First-principles data

1. rhombohedral germanium telluride: rVV10 calculated band-gap energy 0.64 eV [experiment: band gap 0.6 eV (distorted rock salt)]